{"compound": "chromium sulfur bromide", "space_group": "Pmmn, No. 59", "system": "at 6 GPa", "method": "vdW-DF-cx", "remark": "without LO-TO splitting", "highest-frequency Γ mode without LO–TO splitting [cm-1]": 381, "observed": "CrSBr (orthorhombic layered, Pmmn) at ambient pressure: highest zone-centre phonon = 367.5 cm⁻¹ (single crystal, Raman scattering)"}